According to rev-vdW-DF2, CdSbBr (Cmcm) has a formation energy per atom of -0.39 eV atom⁻¹.
According to DFT-r2SCAN, chalcopyrite silver indium ditelluride has a formation energy per atom of -0.38 eV atom⁻¹. As measured, it has a formation enthalpy of -115 kJ/mol, or -0.298 eV per atom (at 298 K, by electromotive force measurements).
According to DFT-r2SCAN, Ni8Ge (I4/mmm) has a formation energy per atom of -0.07 eV atom⁻¹.
At the r2SCAN+rVV10 level, marcasite-type ruthenium diarsenide shows a formation energy per atom of -0.47 eV atom⁻¹.
According to r2SCAN+U, Sr2YCu2NbO8 (P4/mmm) has a formation energy per atom of -2.67 eV atom⁻¹.
At the DFT-r2SCAN level, Mg2GaCr3S8 (R-3m) shows a formation energy per atom of -1.19 eV atom⁻¹.
At the r2SCAN+rVV10 level, KNaSe (Pnma) shows a formation energy per atom of -1.32 eV atom⁻¹.
At the DFT-HSE06 level, HfMoN2 (P6_3/mmc) shows a formation energy per atom of -0.73 eV atom⁻¹.
According to r2SCAN+rVV10, lithium monoarsenide (P2_1/c) has a formation energy per atom of -0.57 eV atom⁻¹.
According to r2SCAN+U, LaY7Ni4F32 (Cm) has a formation energy per atom of -3.85 eV atom⁻¹.
At the r2SCAN+U level, Li9V21O40 (I-4) shows a formation energy per atom of -2.49 eV atom⁻¹.
According to r2SCAN+rVV10, Sc3Si5 (P-62m) has a formation energy per atom of -0.65 eV atom⁻¹. Experimentally, Sc3Si5 (AlB2 type, P6/mmm) has a formation enthalpy of -569 kJ/mol (298 K).
At the DFT-r2SCAN level, RbNa2NbO4 (I-42m) shows a formation energy per atom of -2.39 eV atom⁻¹.
According to DFT-r2SCAN, CaCd2P2 (P-3m1) has a formation energy per atom of -0.72 eV atom⁻¹.
At the DFT-r2SCAN level, ordered Sn0.875Ge0.125O2 (Immm) shows a formation energy per atom of -1.84 eV atom⁻¹.
According to r2SCAN+rVV10, Ba6PtTi5O18 (P3m1) has a formation energy per atom of -3.21 eV atom⁻¹.